First-principles data

SnGeTe3 [No. 162], sheet, 2 layers by rVV10 => calculated bandgap 0.00 eV
CaMgNi2In4 [No. 38], (010) surface plane, 10.5 Å film by r2SCAN => calculated bandgap 0.00 eV
BaIrNiCu [R3m] by HISS => calculated bandgap 0.00 eV
Sc5FeZn4 [No. 123] by HSE12 => calculated bandgap 0.00 eV
Ir3B2 [No. 43], (010) surface plane, 9.0 Å film by HSE06 => calculated bandgap 0.00 eV
Cs2TlMnCl6 [No. 225] by HSE12s => calculated bandgap 0.00 eV
PdTe5 [P2/m], (100) surface, 5.1 Å film by PBEsol => calculated bandgap 0.17 eV
MgBi2O6 [P42/mnm], (001) surface, 4.9 Å film by HISS+SOC => calculated bandgap 3.28 eV [experiment: bulk MgBi2O6 (P42/mnm): band gap = 1.8 eV (powder, optical band gap)]
NiCu [No. 194], (10-10) surface plane, 8.6 Å film by WC => calculated bandgap 0.00 eV
Ca2PtPd [No. 225], (110) surface plane, 7.3 Å film by PBEsol => calculated bandgap 0.00 eV
Zr2Pd3NiAl2 [P3m1] by SOGGA => calculated bandgap 0.00 eV
Bi2MoO6 [Aea2] by HSE06 => calculated bandgap 3.10 eV [experiment: Bi2MoO6 (orthorhombic gamma (Aurivillius), Pca21): band gap = 2.64 eV (powder, UV-visible diffuse reflectance)]